Simulation summary

When ScBiAl2O6 (I-42m, #121) is calculated with DFT-LDA, the mean atomic volume is 9.8 Å³ per atom. We ran DFT (PBE) on Mg2HgPAs (P3m1, #156) (remark: without LO-TO splitting) and found that its highest-frequency Γ mode without LO–TO splitting is 272 cm-1. In the lab, CoFe0.5Al0.5 (Pm-3m) shows an ordered moment of 2.68 μB (film, 10 nm, for Fe, 300 K, XMCD sum rules). When Co2FeAl (Fm-3m, #225) is calculated with LDA (VWN), the Fermi-surface average of v_F is 5.243 10⁵ m/s and the maximum site-projected spin moment is 2.696 Bohr magnetons. We ran DFT (PBE) on an isolated sheet of AlNbAs2Br2 (-0.8% in-plane biaxial strain) (remark: doubtful) and found that its VBM depth below vacuum is 5.34 eV. When TiSi2GeO8 (P-1) (at 8 GPa) is calculated with DFT (PBEsol), the directionally averaged hole effective mass (harmonic mean) is 1.419 mₑ. We ran PBE+D3(BJ) on NbMo3S7Se (P3m1) (at 2 GPa) and found that its dilatation ΔV/V is -3.306 %. When BaCdOSe (Pm, #6) (using the BaHgOSe cell parameters) is calculated with HSE06 hybrid DFT, the calculated E_g is 1.23 eV. When TiPt2PdSi4 (Pm, #6) (-4.5% biaxial strain in (001), no Poisson relaxation) is calculated with r2SCAN meta-GGA, the mean nearest-neighbour distance is 2.409 Å, the shortest Si–X distance (X in the first shell) is 2.382 Å and the longest Si bond length in the first coordination shell is 2.587 Å. When K2PtH4 (I4/mmm, #139) is calculated with optB88-vdW, the bulk modulus B is 19 GPa. We ran DFT (PBEsol) on Hf3TiO8 (Immm) (+1.5% biaxial strain in the (001) plane) (remark: doubtful) and found that its E_strain is 9.334 meV atom⁻¹. When MgCd3Te4 (P3m1, #156) (+1% uniaxial strain parallel to [11-20]) is calculated with DFT-LDA, the mean atomic volume is 33.1 Å³ per atom. When magnesia (MgO) is calculated with DFT (PBEsol), the energy per atom referenced to the R-3m structure is -60.26 meV atom⁻¹. When Mo6SbTe8 (R-3, #148) is calculated with r2SCAN meta-GGA, the DOS near E_F (about ±0.4 eV) is 0.398 states/eV per atom. When Ge5Sn (Imm2, #44) is calculated with DFT (PBE), the mean atomic volume is 25.8 Å³ per atom. We ran DFT (PBE) on In3Al2BP6 (Cm, #8) and found that its E_f is -0.22 eV/atom. In experiments on La (α-La type, P63/mmc), the density is 6.15 g/cm³ (298 K). We ran r2SCAN meta-GGA on hexagonal close-packed lanthanum metal (hcp (A3) input geometry) and found that its crystallographic density D_x is 6.068 g/cm3, its mean nearest-neighbour distance is 3.727 Å, its lattice parameter a is 3.823 Å, its c is 6.006 Å and its minimum nearest-neighbour distance for La is 3.727 Å. We ran BLYP+U on cubic rubidium manganese trifluoride and found that its magnetic moment per atom is 0.00 Bohr magnetons per atom. When Ga2Al3P4As (R3m, #160) is calculated with PET-MAD-S 1.6 (machine-learned potential), the E_f is -0.62 eV/atom. We ran DFT (PBE) on WTeCrMoO12 (P4, #75) (remark: doubtful: it includes the strain energy of another functional's geometry) and found that its E_f is -1.52 eV/atom. When CuZr (Cm, #8) (biaxially strained by -1% in the (010) plane) is calculated with DFT (PBEsol), the DOS near E_F (about ±0.2 eV) is 1.000 states/eV per atom, the E_strain is 2.090 meV atom⁻¹ and the average in-plane stress (tensile positive) is -1.920 GPa. We ran DFT (PBEsol) on KNaVF6 (F-43m, #216) (biaxially strained by -1% in the (001) plane) and found that its DOS near E_F (about ±0.2 eV) is 0.815 states/eV per atom, its near-E_F spin polarization is 100 %, its maximum site-projected spin moment is 0.944 Bohr magnetons, its E_strain is 0.993 meV atom⁻¹ and its average in-plane stress (tensile positive) is -0.959 GPa. When SnZnSeTe (Pm, #6) (biaxially strained by -1% in the (001) plane) is calculated with r2SCAN meta-GGA, the longest Zn bond length in the first coordination shell is 2.577 Å. We ran PBE+D3(BJ) on WNbO4 (P-6m2) (-2% biaxial strain in the (0001) plane) and found that its DOS near E_F (about ±0.2 eV) is 0.436 states/eV per atom and its average in-plane stress (tensile positive) is -13.23 GPa. When an isolated sheet of Si3H (-2% in-plane biaxial strain) is calculated with r2SCAN meta-GGA, the calculated minimum direct band gap is 2.142 eV.